Computed values

When Zn2Al3 (space group C2/m) (+1% biaxial strain in the (100) plane) is calculated with MACE-MPA-0 (machine-learned potential), the elastic strain energy is 0.507 meV/atom and the mean biaxial stress (tension positive) is 0.514 GPa.

We ran GFN1-xTB (tight binding) on WMo3S8 (space group Cm) (remark: doubtful: it relaxed to a cell whose proportions differ from the given one's by over 8%) and found that its computed Eg^dir is 1.286 eV.

When hexagonal YAlO3 is calculated with revPBE, the computed Eg^dir is 3.956 eV.

We ran SevenNet-0 (machine-learned potential) on SnSi4Ge5 (space group Cm) (-1% [001] uniaxial strain) and found that its elastic strain energy is 0.530 meV/atom and its uniaxial stress (tension positive) is -0.729 GPa.

When a two-dimensional crystal of HfTiSe6 is calculated with hybrid DFT (HSE06) (remark: doubtful), the ionization energy is 5.45 eV.

We ran LDA (VWN) on Ta2NbN3 (space group P-6m2) and found that its computed energy gap is 0.00 eV.

When Cu4SbAs (space group P4mm) is calculated with PET-MAD-S 1.6 (machine-learned potential), the c44 is 9.90 GPa.

When Ga2AlAs3 (space group Imm2) (+0.8% [010] uniaxial strain) is calculated with DFT (PBE) (remark: doubtful), the mean clamped-ion dielectric constant is 13.54 and the isotropically averaged refractive index n(λ → ∞) is 3.680.

We ran DFT (PBEsol) on Fe2PtPdNi4 (space group Pmmm) ((001) plane strained biaxially by +2%) and found that its longest Fe bond length in the first coordination shell is 2.610 Å and its ε⊥ (normal to the (001) plane) is -2.290 %.

When SnTe2 (space group P63mc) is calculated with PBE+D3(BJ), the V/N is 30.4 Å3/atom.

When WHfO4 (space group P2/c) is calculated with DFT (LDA) (remark: doubtful: the average over energy may be far from the value at the Fermi level itself, and can even change the other way), the N(E) within ~0.4 eV of EF is 0.257 states/eV per atom.

We ran DFT (r2SCAN) on LiCa3MgB3N6 (space group R-3m) and found that its lowest Γ-point phonon frequency excluding acoustic modes (imaginary reported as negative) is 127.9 cm-1, its mean clamped-ion dielectric constant is 4.161, its isotropically averaged refractive index n(λ → ∞) is 2.040 and its refractive index difference ne − no is -0.033.

When zinc-blende InP (space group F-43m) is calculated with PW91, the B0 is 61 GPa. As measured, it has a bulk modulus of 71 GPa (cubic).

We ran DFT (PBE) on La2YLuO6 (space group P3m1) (P3m1 ordering, 10% unlike pairs) and found that its V/N is 14.9 Å3/atom.

We ran DFT (PBE) on Pt (space group Fm-3m) and found that its average Fermi velocity is 4.140 10⁵ m/s, its isotropic shear modulus μ (Hill approximation) is 54.36 GPa, its polycrystalline Young's modulus (Hill) is 152.2 GPa, its total energy relative to the hexagonal close-packed (A3) phase is -57.77 meV/atom, its ν (Hill average) is 0.400 and its longitudinal wave speed cL in a polycrystal is 3.957 km/s. Experiment gives Pt (Fm-3m) a shear modulus of 64 GPa (fcc), a Young's modulus of 170 GPa (fcc), a Poisson's ratio of 0.39 and a longitudinal speed of sound of 3.96 km/s (polycrystal, 293 K).

When AlB3N3P (space group Cm) is calculated with GFN1-xTB (tight binding), the V/N is 11.5 Å3/atom.

When InGaTe2 (space group R-3m) is calculated with SCAN, the V/N is 27.1 Å3/atom.

When fcc Co is calculated with DFT (LDA), the V/N is 10.1 Å3/atom. Measurements on Co (Fm-3m) find a volume of 11.17 Å³/atom (diffraction).

When SnSiGe2 (space group P3m1) (+3% strain along the [1-100] axis, no transverse cell relaxation) is calculated with DFT (PBE), the computed energy gap is 0.00 eV.

We ran PBE+D3(BJ) on BiAsSb6Se12 (space group Pm) (+1% biaxial strain in the (001) plane, other dimensions held) and found that its elastic strain energy is 1.814 meV/atom and its mean biaxial stress (tension positive) is 1.121 GPa.

We ran DFT (PBEsol) on Sn2GePb (space group P3m1) and found that its formation energy from the elements is 0.18 eV atom⁻¹.

When CrMoO6 (space group P4/mmm) is calculated with MACE-MPA-0 (machine-learned potential), the c44 is 47.70 GPa.

When NiAs-type MgSe is calculated with WC, the V/N is 20.4 Å3/atom.

When Al2NAs (space group P-4m2) is calculated with PET-OMAD-S (machine-learned potential), the isotropic shear modulus μ (Hill approximation) is 54.40 GPa, the polycrystalline Young's modulus (Hill) is 140.7 GPa, the c11 is 188.3 GPa, the c12 is 61.47 GPa, the c13 is 88.92 GPa and the c33 is 165.8 GPa.

When β-Sn3N4 (space group P63/m) is calculated with DFT (PBEsol), the formation energy from the elements is 0.22 eV atom⁻¹.

When Ga2B2N3As (space group Pmm2) (at p = 8 GPa) is calculated with rev-vdW-DF2, the longest N bond length in the first coordination shell is 1.785 Å and the change in cell volume is -14.64 %.

We ran EAM (force field) on MgPd6Au (space group P4/mmm) and found that its c44 is 52.79 GPa.

When CuVS2 (space group P-3m1) is calculated with DFT (PBEsol) (remark: not the ground state), the N(E) within ~0.2 eV of EF is 0.985 states/eV per atom, the average Fermi velocity is 1.339 10⁵ m/s, the DOS spin polarization near EF is 87.21 % and the largest on-site spin moment is 1.669 μ_B.

When PbFCl-type PbFBr (cell parameters taken from PbFCl) is calculated with SCAN, the computed Eg^dir is 2.940 eV.

We ran DFT (PBE) on TaSiAs (space group P4/nmm) (+0.5% biaxial strain in the (001) plane) and found that its N(E) within ~0.2 eV of EF is 0.261 states/eV per atom.

We ran PET-MAD-S 1.6 (machine-learned potential) on YSc2AlN4 (space group I4/mmm) and found that its lowest Γ-point phonon frequency excluding acoustic modes (imaginary reported as negative) is -245.8 cm-1.

When cubic Laves phase Be2Ta (at p = 9 GPa) is calculated with DFT (r2SCAN), the B0 is 204 GPa.